DFT results

At the HSE06 hybrid DFT level, Fr₂AlTe₃O₁₂ (R3̄m) shows a sizes of the largest moments within atomic spheres (O) of 0.15 μB.
At the HSE06 hybrid DFT level, Mg₃Ti₄(PO₄)₆ (P1̄) shows a sizes of the largest moments within atomic spheres (Ti) of 0.69 μB.
At the HSE06 hybrid DFT level, Ag₅Sc₂F₁₂ (C2/m) shows a sizes of the largest moments within atomic spheres (Ag) of 0.61 μB.
According to HSE06 hybrid DFT, MnAl₂I₈ (C2/m) has a sizes of the largest moments within atomic spheres (Mn) of 4.62 μB.
According to HSE06 hybrid DFT, Sr₂CrAmO₆ (P2₁/c) has a sizes of the largest moments within atomic spheres (Am) of 4.08 μB and a sizes of the largest moments within atomic spheres (Cr) of 2.40 μB.
According to HSE06 hybrid DFT, Ba₂InZrO₆ (Fm3̄m) has a sizes of the largest moments within atomic spheres (O) of 0.18 μB.
According to HSE06 hybrid DFT, YVO₃ (P6₃cm) has a sizes of the largest moments within atomic spheres (V) of 1.46 μB. When YVO3 (distorted perovskite, below 71 K, Pnma) is measured, the ordered moment is 1.6 μB (for V, neutron scattering).
According to HSE06 hybrid DFT, MgFe₂PaO₆ (R3) has a sizes of the largest moments within atomic spheres (Fe) of 3.95 μB and a sizes of the largest moments within atomic spheres (O) of 0.10 μB.
At the HSE06 hybrid DFT level, Cs₂Mg₃ScF₁₂ (R3̄m) shows a sizes of the largest moments within atomic spheres (F) of 0.16 μB.
At the HSE06 hybrid DFT level, SrAl(PO₄)₂ (P3̄m1) shows a sizes of the largest moments within atomic spheres (O) of 0.18 μB.
At the HSE06 hybrid DFT level, Cs₃UI₂Cl₆ (C2/m) shows a sizes of the largest moments within atomic spheres (U) of 1.07 μB.
According to HSE06 hybrid DFT, Tl₂NiI₆ (C2/m) has a sizes of the largest moments within atomic spheres (Ni) of 1.17 μB and a sizes of the largest moments within atomic spheres (I) of 0.16 μB.